First-principles data

Compound & Space group & Case & experiment & Theory & Remark & Result \\
\hline
Bi2Te2Se & - & two-dimensional (2D) nanosheet, +2.4% biaxial strain in its plane & - & PBE0@PBE & - & valence band maximum below the vacuum level 6.20 eV \\
orthorhombic SnTi2Ba3O9 & No. 25 & +0.8% uniaxial strain along [100] & - & rigid-ion Morse (force field) & doubtful & total energy per atom referenced to zero strain 0.420 meV/atom; longitudinal stress in uniaxial tension (+) or compression (−) 1.256 GPa \\
Sc2InN3 & P-3m1 & - & - & LDA & - & cell volume per atom 11.4 Å³ per atom \\
GaTe & - & two-dimensional (2D) nanosheet, -1% biaxial strain in its plane & - & LDA & - & CBM depth below vacuum 3.51 eV \\
orthorhombic NiPtCoMn & No. 47 & +1.5% biaxial strain in the (001) plane & - & PBE & - & density of states within about 0.2 eV of the Fermi energy 1.125 states/eV per atom; mean magnitude of the group velocity on the Fermi surface 2.662 10⁵ m/s; near-EF spin polarization 26.55 %; largest atomic spin magnetic moment 2.968 μB \\
orthorhombic NiPdCoFe3 & No. 38 & +0.75% uniaxial strain along [001] & - & PBEsol & - & density of states within about 0.2 eV of the Fermi energy 0.855 states/eV per atom; near-EF spin polarization -54.27 %; largest atomic spin magnetic moment 2.773 μB; total energy per atom referenced to zero strain 0.260 meV/atom; longitudinal stress in uniaxial tension (+) or compression (−) 0.896 GPa \\
hexagonal Co3ScB2 & No. 191 & - & volume 10.23 Å³/atom (diffraction) & PBEsol & - & cell volume per atom 9.9 Å³ per atom \\
rhombohedral WHf4Si5 & No. 166 & - & - & MACE-MPA-0 (machine-learned potential) & - & compression modulus 118 GPa \\
monoclinic Al2InAsSb2 & No. 8 & on the lattice of GaAl2AsSb2 & - & PBEsol & - & nearest-neighbor distance averaged over all atoms 2.513 angstrom; mean bond length between the In site and its 4 nearest neighbours 2.702 angstrom \\
YSc2In2N5 & P1 & - & - & PBEsol & - & cell volume per atom 12.4 Å³ per atom \\
monoclinic GaInSeTe & No. 8 & - & - & rev-vdW-DF2 & - & lattice constant a 11.50 angstrom; cell length b 4.127 angstrom; length of lattice vector c 4.951 angstrom; density 5.849 g/cm³; nearest-neighbor distance averaged over all atoms 2.630 angstrom; β (conventional cell) 109.0 deg \\
monoclinic NbYO4 & No. 14 & - & - & PET-OMat-S (machine-learned potential) & - & compression modulus 168 GPa \\
AuInTe2 & I4/mcm & - & - & revPBE & - & density of states within about 0.4 eV of the Fermi energy 0.573 states/eV per atom \\
orthorhombic Ag3Sb & No. 25 & +4.5% shear strain between [001] and [010] & - & PBEsol & - & density of states within about 0.2 eV of the Fermi energy 0.290 states/eV per atom; mean magnitude of the group velocity on the Fermi surface 9.403 10⁵ m/s \\
monoclinic Sc2YLaO6 & No. 6 & at 3 GPa & - & PBE & doubtful & CBM effective mass 1.15 m₀ \\
KErH2 & P-3m1 & - & - & PBEsol & - & net spin moment 0.65 Bohr magnetons per atom \\
cubic Pr3BePSe4 & No. 215 & - & - & PET-OMat-S (machine-learned potential) & - & enthalpy of formation -1.37 eV atom⁻¹ \\
SrCaSn2O6 & P4/mmm & - & - & rigid-ion Morse (force field) & - & frequency of the lowest Γ-point optical mode (negative values denote imaginary frequencies) -36.21 1/cm \\
cubic CdKF3 & - & at 6 GPa & CdKF3 (Pnma) at ambient pressure: volume 16.13 Å³/atom (diffraction) & r2SCAN & - & cell volume per atom 15.6 Å³ per atom \\
trigonal NbHf5N6 & No. 164 & +0.5% biaxial strain in the (0001) plane & - & PBE & - & cell volume per atom 11.6 Å³ per atom \\
trigonal In2YLuO6 & No. 156 & at 9 GPa & - & PBEsol & doubtful & harmonic mean of the directional hole effective masses 0.903 m₀ \\
Pt3Cu3Al2 & R-3m & - & - & PET-OMat-S (machine-learned potential) & - & enthalpy of formation -0.42 eV atom⁻¹ \\
trigonal InSc2Y3N6 & No. 156 & - & - & PET-OMAD-S (machine-learned potential) & - & cell volume per atom 12.9 Å³ per atom \\
rhombohedral In2SbCl & No. 166 & at 2 GPa & - & PBE & - & theoretical E_gap 0.00 eV \\
NaNiF3 & Cmcm & - & volume 11.26 Å³/atom (293 K, diffraction) & MACE-MPA-0 (machine-learned potential) & - & cell volume per atom 11.7 Å³ per atom \\
tetragonal Ta2AgLaO7 & No. 119 & -1% uniaxial strain along [110] & - & PBE & - & mean transverse normal strain 0.363 % \\
monoclinic SnSi7 & No. 6 & +1% biaxial strain in the (001) plane & - & B3PW91 & - & theoretical E_gap 1.12 eV \\
orthorhombic Mo2WTa3 & No. 38 & - & - & r2SCAN & - & density of states within about 0.2 eV of the Fermi energy 0.678 states/eV per atom \\
monoclinic BaS2 & No. 15 & +1% biaxial strain in the (001) plane & BaS2 (C2/c): highest zone-centre phonon 474 cm⁻¹ (nanostructure, Raman) & PBEsol & without LO-TO splitting & highest Γ-point phonon frequency 455 1/cm \\
orthorhombic Bi2NiFe & No. 65 & - & - & MACE-MPA-0 (machine-learned potential) & - & enthalpy of formation 0.28 eV atom⁻¹ \\
B2 ZnTi & - & - & - & PBE & - & cell volume per atom 15.6 Å³ per atom \\
tetragonal CaH2 & No. 136 & - & - & PET-MAD-S 1.6 (machine-learned potential) & - & relative total energy (Pnma phase taken as zero) 115.2 meV/atom \\